DFT results

## ilmenite-type MgGeO3 (space group R-3), -0.5% uniaxial strain along [0001]
DFT-PBEsol results
lowest optical phonon at the zone centre (negative if imaginary): 197.9 cm⁻¹
mean lattice thermal conductivity at 300 K: 15.76 W/(m K)
lattice thermal conductivity across the c axis at 300 K: 16.89 W/(m K)
lattice thermal conductivity along the c axis at 300 K: 13.50 W/(m K)
mean lattice thermal conductivity at 300 K with a single isotope of each element: 16.16 W/(m K)

## Ti2RuCu (space group P4/mmm, no. 123)
SevenNet-0 (machine-learned potential) results
lowest optical phonon at the zone centre (negative if imaginary): 37.39 cm⁻¹

## Ge4SSe2Te (space group R3m, no. 160)
PET-MAD-S 1.6 (machine-learned potential) results
shear modulus (Hill average): 22.30 GPa
Young's modulus (Hill average): 54.19 GPa
elastic constant C11: 84.60 GPa
elastic constant C12: 23.79 GPa
elastic constant C13: 23.20 GPa
elastic constant C33: 26.30 GPa

## Se (space group P3121, no. 152), +2.25% [11-20]/[0001] shear strain
HSE06+D3(BJ) results
calculated smallest direct gap: 1.182 eV
measured: unstrained Se (P3221): smallest direct gap 1.95 eV (at an unstated temperature)

## CaMg2SbAs (space group P3m1)
DFT (r2SCAN) results
shear modulus (Hill average): 33.72 GPa
Young's modulus (Hill average): 82.17 GPa
elastic constant C11: 95.97 GPa
elastic constant C12: 33.12 GPa
elastic constant C13: 24.26 GPa

## Nb3Co2Al3 (space group P-62m)
DFT-PBEsol results
remark: without LO-TO splitting
top optical phonon: 334 cm-1

## Sr2IrGe (space group R3m, no. 160)
SevenNet-0 (machine-learned potential) results
elastic constant C44: 0.69 GPa
Poisson's ratio (Hill average): 0.378

## CdHg2S3 (space group Cc, no. 9)
PBE0 results
calculated band gap: 1.5 eV

## rock-salt GeS
DFT-PBEsol results
volume: 19 Å³/atom
measured: GeS (Pnma): volume 20.48 Å³/atom (diffraction)

## Ba2AuIn3 (space group Cm, no. 8), (001) in-plane biaxial strain of +3%
DFT (LDA) results
calculated band gap: 0.0 eV

## YAgCuIn (space group F-43m)
hybrid DFT (HSE06) results
density of states within about 0.2 eV of the Fermi level: 0.262 states/eV per atom
mean Fermi velocity: 8.854 10⁵ m/s

## Sc3C2 (space group R-3m, no. 166)
SCAN results
remark: doubtful: it includes the strain energy of another functional's geometry
energy of formation: -0.6 eV/atom

## ordered Cd0.4Hg0.6Se (space group R3m, no. 160)
r²SCAN+SOC results
volume: 29 Å³/atom

## Sc2SSe2 (space group Immm, no. 71), at 2 gigapascals
DFT (r2SCAN) results
volume: 22 Å³/atom

## YNiHgGe2 (space group I-4m2, no. 119), using the YNiHgSi2 cell parameters
DFT (r2SCAN) results
density of states within about 0.2 eV of the Fermi level: 0.230 states/eV per atom

## CoCr2SnO6 (space group R3, no. 146)
hybrid DFT (HSE06) results
volume: 10 Å³/atom

## RbMgAuS2 (space group Cmme, no. 67)
DFT (r2SCAN) results
volume: 26 Å³/atom

## SrCu2 (space group Fd-3m)
revTPSS results
energy of formation: 0.2 eV/atom

## BaYCuS3 (space group Cmcm), +1.12% shear strain between [001] and [010]
MACE-MPA-0 (machine-learned potential) results
energy relative to the unstrained cell: 0.029 meV/atom
shear stress: 0.035 GPa

## RuPt (space group P4/mmm, no. 123)
DFT (LDA) results
remark: without LO-TO splitting
top optical phonon: 214 cm-1

## ZrCu2Pb2 (space group I4/mmm, no. 139), using the ZrCu2Ge2 cell parameters
DFT-PBEsol results
remark: without LO-TO splitting
top optical phonon: 308 cm-1

## BaSr3Ag4Sb4 (space group C2/m, no. 12)
DFT (r2SCAN) results
remark: doubtful: the gap is so narrow that the bands may be inverted
hole mass (harmonic mean over directions): 0.088 m_e

## Hg3ZnSe3Te (space group Pm, no. 6)
DFT-PBEsol results
shear modulus (Hill average): 15.99 GPa
Young's modulus (Hill average): 43.42 GPa
Poisson's ratio (Hill average): 0.358
longitudinal speed of sound in a polycrystal: 3.098 km/s
transverse speed of sound in a polycrystal: 1.459 km/s
elastic Debye temperature: 160.0 K

## Cd2Fe3Si (space group R-3m, no. 166), (0001) in-plane biaxial strain of +0.8%
DFT (r2SCAN) results
density of states within about 0.2 eV of the Fermi level: 0.509 states/eV per atom
spin polarisation near the Fermi level: -40.38 %
largest spin moment on one atom: 2.679 μB
energy relative to the unstrained cell: 0.981 meV/atom
mean in-plane stress, positive in tension: 1.636 GPa

## Al4NPSb2 (space group Pm, no. 6)
DFT-PBEsol results
density of states within about 0.2 eV of the Fermi level: 0.152 states/eV per atom

## HfZrSn (space group I4mm, no. 107), using the HfNbSn cell parameters
DFT-PBEsol results
resistivity times mean free path, ρλ (in the basal plane): 30.21 10⁻¹⁶ Ω m²
resistivity times mean free path, ρλ (along c): 14.24 10⁻¹⁶ Ω m²

## MgNi2Al (space group P4/mmm, no. 123), +2.25% uniaxial deformation along [110]
AM05 results
density of states within about 0.2 eV of the Fermi level: 0.535 states/eV per atom
mean Fermi velocity: 5.037 10⁵ m/s
energy relative to the unstrained cell: 2.774 meV/atom
uniaxial stress, positive in tension: 3.497 GPa

## YCoZnAl2 (space group I4mm, no. 107)
MACE-MPA-0 (machine-learned potential) results
remark: doubtful: it relaxed to a cell whose proportions differ from the given one's by over 8%
shear modulus (Hill average): 33.32 GPa
Young's modulus (Hill average): 88.61 GPa
elastic constant C11: 107.4 GPa
elastic constant C12: 71.12 GPa
elastic constant C13: 77.22 GPa
elastic constant C33: 116.5 GPa

## Cu2HgSiSe2Te2 (space group C2, no. 5)
evGW0@r²SCAN results
calculated band gap: 0.3 eV

## La2Rh4NiPdB2 (space group I4/mmm)
HSE12 results
bulk modulus: 173 GPa

## ZrNi6Al (space group P4/mmm, no. 123), at 4 gigapascals
DFT-PBEsol results
volume: 12 Å³/atom

## TiPt2In (space group P4/mmm, no. 123), using the ScPt2In cell parameters
DFT (r2SCAN) results
lowest optical phonon at the zone centre (negative if imaginary): 67.40 cm⁻¹